DFT results

Q: What does DFT-PBE give for TaRe (Cmmm)?
A: The volume is 16.3 Å³ per atom.

Q: What does Stillinger-Weber (force field) give for Zn3STe2 (C222) (-1.2% biaxial strain in the (001) plane)?
A: The volume is 25.2 Å³ per atom.

Task: estimate the GFN1-xTB (tight binding) result for Mo₆TlSe₈ (R-3).
Answer: volume 23.0 Å³ per atom

When CuBiSCl2 (Cmcm) is measured, the volume is 21.81 Å³/atom (diffraction).
Task: estimate the PBE+D3(BJ) result for CuBiSCl₂ (Cmcm).
Answer: volume 21.3 Å³ per atom

Q: What does DFT-PBE give for Cd₄HfSnO₈ (P2/m) (-1% equibiaxial strain in (010))?
A: The volume is 13.2 Å³ per atom.

Q: What does vdW-DF give for Cu₄ClI₃ (Cm) (external pressure of 1 GPa)?
A: The volume is 28.6 Å³ per atom.

Q: What does Tersoff (force field) give for Ge₅Si (P3m1) (external pressure of 1 GPa)?
A: The volume is 21.9 Å³ per atom.

Q: What does DFT-r2SCAN give for RbCdBr₃ (Pm-3m)?
A: The volume is 33.4 Å³ per atom.

Task: estimate the DFT-PBEsol result for LaLuO₃ (I4/mcm).
Answer: volume 14.1 Å³ per atom

When unstrained LaZn2 (Imma) is measured, the volume is 23.00 Å³/atom (diffraction).
Q: What does DFT-PBEsol give for LaZn₂ (Imma) (-0.8% equibiaxial strain in (001))?
A: The volume is 21.1 Å³ per atom.

Task: estimate the DFT-PBE result for CaZrO₂Se (P4/mmm).
Answer: volume 18.9 Å³ per atom

Q: What does rigid-ion Morse (force field) give for MgZnO₂ (R3m) (external pressure of 3 GPa)?
A: The volume is 11.6 Å³ per atom.

Q: What does PBE+D3(BJ) give for In₃GaTe₄ (P3m1)?
A: The volume is 33.4 Å³ per atom.

Task: estimate the DFT-r2SCAN result for Li₂TaNbO₆ (Pmm2).
Answer: volume 12.3 Å³ per atom

Task: estimate the DFT-PBEsol result for In₅P₄Sb (I-4m2) ([100] axis strained uniaxially by +1%).
Answer: volume 27.2 Å³ per atom

Task: estimate the SevenNet-l3i5 (machine-learned potential) result for GaAlN₂ (Cm) (Cm-ordered, unlike-pair fraction 56%).
Answer: volume 11.2 Å³ per atom

Q: What does DFT-PBE give for TiIn₃O₆ (R3)?
A: The volume is 12.8 Å³ per atom.

Q: What does PET-MAD-S 1.6 (machine-learned potential) give for IrCuAl (C2/m)?
A: The volume is 13.2 Å³ per atom.

Experimentally, PbSe (Fm-3m) has a volume of 28.67 Å³/atom (298 K, diffraction).
Task: estimate the DFT-PBE result for rock-salt PbSe (Fm-3m).
Answer: volume 30.0 Å³ per atom

Q: What does DFT-PBEsol give for HfTiSi₂O₈ (Immm)?
A: The volume is 9.6 Å³ per atom.

Q: What does DFT (LDA) give for W₃MoO₁₂ (P4mm) (external pressure of 16 GPa)?
A: The volume is 12.7 Å³ per atom.

Task: estimate the DFT (LDA) result for Ca4P2O (I4/mmm) (+2.25% biaxial strain in the (110) plane).
Answer: volume 21.1 Å³ per atom

Task: estimate the PBE+D3(BJ) result for Pt₄S₃Se₄Te (Cm).
Answer: volume 20.4 Å³ per atom

Q: What does MACE-MPA-0 (machine-learned potential) give for MnPd₂ (Pnma) (+1% equibiaxial strain in (001))?
A: The volume is 15.5 Å³ per atom.

Task: estimate the MACE-MPA-0 (machine-learned potential) result for TlTaO₄ (Cmc2₁).
Answer: volume 14.5 Å³ per atom

Task: estimate the DFT-PBEsol result for BiGeSbTe4 (I-4m2).
Answer: volume 31.7 Å³ per atom

Q: What does rev-vdW-DF2 give for MoTaTe₄ (P-6m2) (+1% equibiaxial strain in (0001))?
A: The volume is 26.4 Å³ per atom.

Task: estimate the DFT-r2SCAN result for Bi₂SbS₃ (P-3m1).
Answer: volume 24.3 Å³ per atom

Task: estimate the AM05 result for Ge₃Si (P3m1).
Answer: volume 22.3 Å³ per atom

Q: What does PET-OMat-S (machine-learned potential) give for FeCoPtNi (Pmm2) ([010] axis strained uniaxially by +1.6%)?
A: The volume is 12.4 Å³ per atom.

Q: What does MACE-MPA-0 (machine-learned potential) give for Zn₂SnSiO₆ (R3)?
A: The volume is 10.2 Å³ per atom.

Task: estimate the PET-OMAD-S+D3(BJ) (machine-learned potential) result for ZrTiN2O (Cc).
Answer: volume 11.1 Å³ per atom